Calculations on YPt2B2 (#70) with MACE-MPA-0 (machine-learned potential) (remark: doubtful: it relaxed to a cell whose proportions differ from the given one's by over 8%) yield a volume of 16 Å³ per atom.

With r2SCAN, we obtain for La3Cu4Ge4 (#217) a volume of 20 Å³ per atom.

Calculations on NiVF6 (#148) with r2SCAN (remark: not the ground state) yield a volume of 12 Å³ per atom.

With HSE06+D3, we obtain for OsHBr2Cl4 (C2/m) (-3% biaxial strain in the (100) plane) a volume of 26 Å³ per atom.

With PET-OMat-S+D3(BJ) (machine-learned potential), we obtain for C4H3BrN2 (P21/c) a volume of 12 Å³ per atom. In experiments on it, the volume is 12.61 Å³/atom (193 K, diffraction).

With PET-OMat-S (machine-learned potential), we obtain for MoRuIrO6 (#156) a volume of 10 Å³ per atom.

With PBEsol, we obtain for RbCrI3 (#12) (spins ferromagnetic) a volume of 36 Å³ per atom. Measurements on RbCrI3 (C2) find a volume of 37.65 Å³/atom (diffraction).

Calculations on C30H12O4 (#2) (at 8 GPa) with PET-MAD-S 1.6+D3(BJ) (machine-learned potential) yield a volume of 8 Å³ per atom. As measured, C30H12O4 (P-1) at ambient pressure has a volume of 9.88 Å³/atom (298 K, diffraction).

With PBEsol, we obtain for CaMg5InGa (#15) (remark: doubtful: the k-mesh, or the interpolation on it, may be too coarse) a volume of 23 Å³ per atom.

With MACE-MPA-0 (machine-learned potential), we obtain for WNiP (P-62m) (-2.4% uniaxial strain along [0001]) a volume of 12 Å³ per atom.

Calculations on Zr5Mo2 (#139) with r2SCAN yield a volume of 21 Å³ per atom.

Calculations on C12H14N4O2 (P21/c) (at 1.5 GPa) with HSE06+D3 yield a volume of 8 Å³ per atom. Experimentally, C12H14N4O2 (P21/c) at ambient pressure has a volume of 9.33 Å³/atom (288 K, diffraction).

With r2SCAN, we obtain for Cd4MgHgBe2Te8 (Imm2) a volume of 32 Å³ per atom.

With PBEsol, we obtain for Nb3V5Ag (#44) a volume of 15 Å³ per atom.

With r2SCAN, we obtain for Ti3MoSi2 (#164) a volume of 15 Å³ per atom.

Calculations on W3VMn8 (#156) with PBEsol yield a volume of 12 Å³ per atom.